Computed values

With DFT-r2SCAN, we obtain for SrHg2In2 [I4/mmm] (on the lattice of SrHg2Al2) (remark: without LO-TO splitting) a top optical phonon of 174 cm-1.
With DFT-HSE06, we obtain for Rh1 Sc3 Zn2 [#123] (using the Y₃RhZn₂ cell parameters) (remark: without LO-TO splitting) a top optical phonon of 205 cm-1.
With PET-MAD-S 1.6 (machine-learned potential), we obtain for Rh2Sn3Pb [Fmm2] (at 3 GPa) (remark: without LO-TO splitting) a top optical phonon of 206 cm-1.
With DFT-PBEsol, we obtain for Ge1 Li2 Se3 [#44] (remark: without LO-TO splitting) a top optical phonon of 364 cm-1.
With DFT-PBEsol, we obtain for Be1 Li1 O4 V1 [#82] (+0.75% biaxial strain parallel to (100)) (remark: without LO-TO splitting) a top optical phonon of 874 cm-1.
With MACE-MPA-0+D3(BJ) (machine-learned potential), we obtain for BaS2 [Immm] (+3.6% biaxial strain in the (010) plane, other dimensions held) (remark: without LO-TO splitting) a top optical phonon of 450 cm-1. In experiments on BaS2 (C2/c), the highest zone-centre phonon is 474 cm⁻¹ (nanostructure, Raman).
With DFT-HSE06, we obtain for FrCsPb2F6 [Fm-3m] (remark: without LO-TO splitting) a top optical phonon of 413 cm-1.
Calculations on Ba4 Po1 Te3 [#221] (+1.6% biaxial strain parallel to (001)) with DFT-r2SCAN (remark: without LO-TO splitting) yield a top optical phonon of 99 cm-1.
With DFT-r2SCAN, we obtain for Cd1 In2 O6 Pb1 [#148] (remark: without LO-TO splitting) a top optical phonon of 598 cm-1.
With DFT-r2SCAN, we obtain for Cd1 Hg4 Te8 Zn3 [#156] (remark: without LO-TO splitting) a top optical phonon of 185 cm-1.
Calculations on F6 Mn1 Tl1 [#148] with PET-OMat-S (machine-learned potential) (remark: without LO-TO splitting) yield a top optical phonon of 486 cm-1.
With DFT-PBEsol, we obtain for Pb3 S3 Se1 Sn1 [#47] (remark: without LO-TO splitting) a top optical phonon of 201 cm-1.
With PET-OMat-S (machine-learned potential), we obtain for Cu1 Pd2 Zn1 [#12] (remark: without LO-TO splitting) a top optical phonon of 235 cm-1.
With DFT-PBEsol, we obtain for Mg1 Pb1 Y1 Zn2 [#119] (remark: without LO-TO splitting) a top optical phonon of 265 cm-1.
Calculations on Cs2K2Mg4SbP3 [I4mm] with DFT (LDA) (remark: without LO-TO splitting) yield a top optical phonon of 338 cm-1.
With DFT-r2SCAN, we obtain for Lu2 Mg1 O4 [#227] (remark: without LO-TO splitting) a top optical phonon of 585 cm-1.